Simulation summary

At the r2SCAN level, a dilute P solute in NiSi2 (space group Fm-3m) shows a heat of solution of P of 0.52 eV, a heat of solution of P at saturation of 0.83 eV, a change of volume by one atom of P of 2.0 Å³ and an excess of the heat at saturation over that from the element of 0.31 eV.
At the optB86b-vdW level, Mo3W4As14Te14 (space group P3, no. 143) shows a net moment of 0.0 μB/atom.
According to r2SCAN+rVV10, defect pyrochlore thallium niobate has a bulk modulus of 142 GPa.
According to HSE06, BiYSeS2 (space group R3m, no. 160) has a theoretical least direct gap of 1.65 eV and a theoretical band gap with spin-orbit coupling of 0.84 eV.
According to r2SCAN+rVV10, Si10C10F (space group P-3m1) has a net moment of 0.0 μB/atom.
At the HISS level, ordered Cd0.8Zn0.2O (space group R3m, no. 160) shows a theoretical band gap by HISS of 1.84 eV and a theoretical excess of the least direct gap over the band gap by HISS of 0.00 eV. When Cd0.8Zn0.2O (alloy, Fm-3m) is measured, the optical gap is 2.52 eV (film, Optical gap).
According to PBEsol, Cd3Y4F18 (space group I-43m, no. 217) has a volume of 12 Å³/atom.
At the r2SCAN level, the (113) surface of Ti2GeSi3 (space group Amm2) (remark: on the second side of (113), next to Si and Ti) shows an energy of H2's fragments side by side in r2SCAN of -0.32 eV.